Calculated properties

Formula; Space group; System; Method; Remark; Result; observed
rock-salt SrO; Fm-3m; -; PET-MAD-S 1.6 (machine-learned potential); -; volume per atom 17.2 A^3/atom; volume 17.19 Å³/atom (298 K, diffraction)
3R-molybdenum diselenide; -; ε_biax = -0.5% in the (0001) plane; LDA; -; "energy relative to the unstrained structure 0.703 meV atom⁻¹; average in-plane normal stress (+ tensile, − compressive) -1.147 GPa"; -
LaScAl2O6; Imm2; +1.5% uniaxial strain along [001]; PET-OMat-S (machine-learned potential); -; volume per atom 10.6 A^3/atom; -
VSn2PtS8; -; 2D sheet, under an in-plane biaxial strain of -1.6%; LDA; -; magnetic moment 0.08 μB per atom; -
orthorhombic Mn5Co3N2; Pmm2; +3.6% [010]/[100] shear strain; LDA; doubtful; magnetic moment 0.75 μB per atom; -
orthorhombic Ba2SrTi3O9; Pmm2; -; r²SCAN; -; calculated smallest valence-to-conduction band gap at the same k-point 2.712 eV; -
tetragonal CaFeF4; I4/mcm; -; CHGNet 0.3.0 (machine-learned potential); -; volume per atom 13.4 A^3/atom; -
gallium arsenide (GaAs); -; -; GGA-PBEsol; -; "ν_VRH 0.241; HV (empirical estimate) 6.478 GPa; longitudinal wave velocity of the polycrystalline aggregate 4.873 km s⁻¹; shear sound speed (polycrystalline) 2.847 km s⁻¹; Debye temperature ΘD from the average sound velocity 332.1 K"; Poisson's ratio 0.24, microindentation hardness 721 kgf/mm² (zinc blende, 20 g load, PMT-3 microhardness tester), longitudinal speed of sound 5.24 km/s, transverse speed of sound 3.35 km/s (300 K), Debye temperature 355 K (zincblende)
Cu2CaSiTe4; I-42m; -; GGA-PBE; doubtful: it includes the strain energy of another functional's geometry; enthalpy of formation -0.39 eV per atom; -
trigonal Ti2S; P-3m1; -; MS2; -; "near-Fermi-level density of states (DOS, window half-width ≈ 0.2 eV) 0.414 states/eV per atom; average Fermi velocity 2.363 10⁵ m/s"; -
orthorhombic LuGaYN3; Imm2; under an applied pressure of 9 GPa; HSE06@PBE; -; calculated smallest valence-to-conduction band gap at the same k-point 2.902 eV; -
cubic ErNbMo4; F-43m; -; PET-OMat-S (machine-learned potential); -; lowest zone-center optical phonon frequency (negative if imaginary) 143.6 cm^-1; -
trigonal PtSiCSn; P3m1; ε_biax = -0.75% in the (0001) plane; optB88-vdW; -; volume per atom 16.7 A^3/atom; -
cubic Cd3Zn3P4; P-43m; -; PET-OMat-S (machine-learned potential); -; volume per atom 21.5 A^3/atom; -
Sr2Ca2As2O; Imm2; -; SevenNet-0 (machine-learned potential); -; "G_Hill 19.06 GPa; polycrystalline Young's modulus (Hill) 49.74 GPa"; -
rhombohedral Zn2HfSnO6; R3; +1% axial strain along [11-20] at fixed cross-section; HSE06@PBE; -; calculated smallest valence-to-conduction band gap at the same k-point 4.476 eV; -